Simulation summary

SnB2Te4 in I422 by vdW-DF-cx (remark: doubtful: it includes the strain energy of another functional's geometry) => ΔEf 0.17 eV atom⁻¹
MgSnSSe in P2/m, at 9 gigapascals by HSE06 => calculated energy gap 0.00 eV
SiCl3 in R-3 by HSE06+D3 => calculated density 1.773 g/cm³, mean distance to the closest neighbouring atom 2.028 Å, cell length a 6.406 Å, length of lattice vector c 21.26 Å, mean first-shell distance ⟨R⟩ for the Cl site 2.028 Å
copper(II) metavanadate in P-1 by LC-ωPBE => maximum local spin moment 0.736 Bohr magnetons; vs measured: ordered moment 0.72 μB (triclinic, for Cu, 0 K, powder neutron diffraction with NMR extrapolation)
Ba3RhC3N3 in P63/m, +1.6% uniaxial strain along [11-20] by r²SCAN => mean lateral strain ε_lat -0.476 %
C18H12AuS12 in P-1 by HSE06+D3(BJ) => density of states N(E) averaged over approximately EF ± 0.4 eV 0.074 states/eV per atom
Pb2Sn3HgTe6 in C2/m, [010] axis strained uniaxially by -2.4% by r²SCAN => cell length a 19.91 Å, b-axis lattice constant 4.410 Å, length of lattice vector c 9.071 Å, calculated density 7.439 g/cm³, mean distance to the closest neighbouring atom 3.137 Å, shortest Hg–neighbor distance in the first coordination shell 3.132 Å
BiAlPAs in Cm by r²SCAN (remark: doubtful: the gap is so narrow that the bands may be inverted) => hole conductivity effective mass (directional harmonic mean) 0.587 m₀
HfV3CN2 in Imm2 by PET-OMAD-S (machine-learned potential) => shear modulus (VRH average) 120.0 GPa, Young's modulus E in the Hill approximation 307.5 GPa, Poisson's ratio (Hill) 0.281, aggregate compressional wave velocity VP 6.848 km s⁻¹, transverse acoustic velocity vT in polycrystalline form 3.780 km s⁻¹, Debye temperature from elastic wave velocities 572.9 K
GaSCl in P3m1 by RPA@r2SCAN => ΔEf -1.13 eV atom⁻¹
GeSb6S10 in R-3m, at 0.5 gigapascals by rev-vdW-DF2 => volume per atom 23.5 A^3/atom
Ti4NbW3Cu4 in Fmm2 by HSE06 => density of states N(E) averaged over approximately EF ± 0.4 eV 0.513 states/eV per atom
Au2Pd3NiIn2 in Amm2 by LDA (remark: doubtful: it includes the strain energy of another functional's geometry) => ΔEf -0.28 eV atom⁻¹
CdHg2SSe2 in Imm2 by Stillinger-Weber (force field) => shear modulus (VRH average) 24.59 GPa, Young's modulus E in the Hill approximation 64.34 GPa, Poisson's ratio (Hill) 0.308, aggregate compressional wave velocity VP 3.507 km s⁻¹, transverse acoustic velocity vT in polycrystalline form 1.845 km s⁻¹, Debye temperature from elastic wave velocities 204.8 K
C2HgN2 in I-42d by rev-vdW-DF2 (remark: doubtful: it relaxed to a cell whose proportions differ from the given one's by over 8%) => volume per atom 21.3 A^3/atom; vs measured: volume 20.90 Å³/atom (diffraction)
HfNb11 in Immm by MGGAC => density of states N(E) averaged over approximately EF ± 0.4 eV 1.363 states/eV per atom